DFT-r2SCAN gives N_i[0] in tetragonal CuAg2 [P4/mmm] (24-atom supercell) a density of states within about 0.4 eV of the Fermi level of 0.297 states/eV per atom.
optPBE-vdW gives Ni_Au (site 1 of 2) in tetragonal CuAg12Au3 [P4/mmm] (1 of 6 replaced) a density of states within about 0.4 eV of the Fermi level of 0.338 states/eV per atom.
DFT-HSE06 gives orthorhombic HfO2 [Pbcn] a calculated smallest direct gap of 6.456 eV. As measured, HfO2 (monoclinic, P21/c) has a smallest direct gap of 5.61 eV (powder, 300 K, diffuse reflectance).
GW (G0W0@HSE06) predicts that orthorhombic Bi2ZnSrBa [Cmc21] has a calculated band gap of 0.52 eV.
DFT-r2SCAN gives orthorhombic Au3Pd5Rh [Imm2] (remark: doubtful) an energy of mixing from RhPd8 and RhAu8 in the I4/mmm structure of -55.02 meV/atom.
DFT-r2SCAN predicts that Ta substituting for Nb in NbVInC [P-3m1] (1 in 8) has a density of states within about 0.4 eV of the Fermi level of 0.553 states/eV per atom.
DFT-r2SCAN predicts that the (11-20) surface of TaMoN2 [P-3m1] (5.7 Å film) has a surface energy of 2.45 J/m2.
DFT-r2SCAN predicts that the (110) surface of Ir2Co3 [I4/mmm] (7.5 Å film) has a magnetic moment of 1.45 μB/atom.
HISS predicts that the (100) surface plane of orthorhombic CuPd3Fe [Cmcm] (7.8 Å thin film) (remark: doubtful) has a density of states within about 0.2 eV of the Fermi level of 0.170 states/eV per atom and a spin polarisation near the Fermi level of -15.48 %.
evGW0@r²SCAN predicts that Cl substituting for O (2-fold site) in K3YV2O8 [P-3m1] (4.17% Cl) (remark: doubtful) has a calculated widest gap near the Fermi level of 3.658 eV.
BEEF-vdW predicts that hexagonal InTi5 [P-62m] has a density of states within about 0.2 eV of the Fermi level of 0.961 states/eV per atom.
MACE-MPA-0 (machine-learned potential) predicts that La2PdPtPAsO2 [Pmm2] has an energy of mixing from La2Pd2PAsO2 and La2Pt2PAsO2 in the P4mm structure of -5.757 meV/atom.
DFT-r2SCAN predicts that the (110) surface of Ta4Ru3Al [P4/mmm] (6.3 Å film) has a surface energy of 2.21 J/m2.
DFT-r2SCAN predicts that Mn_Cd in chalcopyrite CdSiAs2 (1 of 8 replaced) has a lattice constant a of 5.906 Å, a lattice constant c of 10.90 Å, a mean distance from the doped site to its 4 nearest neighbours of 2.564 Å and a change in volume per atom of -0.740 %.
HSEsol gives Hf substituting for V in V4Cr3Ir [P4/mmm] (1 in 16) a density of states within about 0.4 eV of the Fermi level of 0.463 states/eV per atom.
DFT-PBEsol gives Ti3TaNb [C2/m] a density of states within about 0.2 eV of the Fermi level of 1.536 states/eV per atom, a shear modulus (Hill average) of 33.77 GPa, a Young's modulus (Hill average) of 93.74 GPa, a Poisson's ratio (Hill average) of 0.388, a longitudinal speed of sound in a polycrystal of 4.749 km/s and a transverse speed of sound in a polycrystal of 2.032 km/s.
DFT-r2SCAN predicts that Se substituting for O in RuO2 [P42/mnm] (1 in 16) has a lattice constant a of 4.581 Å, a lattice constant c of 3.134 Å, a mean distance from the doped site to its 3 nearest neighbours of 2.235 Å and a change in volume per atom of 5.413 %.
DFT-r2SCAN gives H_i[0] in trigonal NiLaO6At [P312] (27-atom supercell) a largest shift of a host atom of 0.038 Å.
DFT-HSE06 predicts that Pt substituting for Al (site 1 of 3) in TiAl2 [Cmmm] (1 in 24) has a density of states within about 0.4 eV of the Fermi level of 0.350 states/eV per atom.
DFT (LDA) predicts that In_Se (site 2 of 3) in monoclinic HfSe3 [P21/m] (1 of 24 replaced) (remark: doubtful: it includes the strain energy of another functional's geometry) has a substitution energy of 0.05 eV.
DFT-r2SCAN predicts that monoclinic Ni3CoTi4Si4 [Pm] has a formation energy of -0.84 eV/atom.
PBEsol+DMFT predicts that monoclinic FeCdGe2O6 [C2/c] has a largest lasting moment of a d shell in the paramagnet of 3.854 μB and a largest instantaneous moment of a d shell of 3.874 μB.
DFT (LDA) gives a sheet of Pt2Se3Te [C2/m] (2 layers) (remark: doubtful: the gap is so narrow that the bands may be crossed or inverted) a calculated smallest direct gap of 0.466 eV.
DFT-r2SCAN gives triclinic Ga11ScGe6O30 [P1] an electron effective mass of 0.30 m_e.
DFT-PBEsol gives the (11-20) surface of BaOsF6 [R-3m] (7.5 Å film) a magnetic moment of 0.25 μB/atom.
TM predicts that tetragonal Pt2YMg [P4/mmm] has a density of states within about 0.2 eV of the Fermi level of 0.306 states/eV per atom.
DFT (LDA) predicts that Cd4Se2STe [Cm] has an energy of mixing from Cd4Se3Te and Cd4S3Te in the Cm structure of 3.430 meV/atom.
DFT-PBEsol predicts that the (100) surface plane of orthorhombic InRh2P [Pmmn] (3.5 Å thin film) has a surface energy of 1.33 J/m2.
rigid-ion Morse (force field) gives triclinic SrGe2O5 [P-1] (remark: doubtful) an elastic Debye temperature of 418.8 K.
PET-OMat-S (machine-learned potential) predicts that In5SnAs3Te [P1] has an elastic Debye temperature of 199.8 K.
DFT-PBEsol predicts that monoclinic Mg3Se2Te [Cc] has a formation energy of -1.08 eV/atom.
DFT-PBEsol predicts that trigonal Cu4NiCo [P3m1] has a lattice constant a of 2.489 Å, a lattice constant c of 12.28 Å, a density of 9.369 g/cm³, a mean distance to the nearest neighbour of 2.466 Å and a shortest distance between two atoms of 2.419 Å.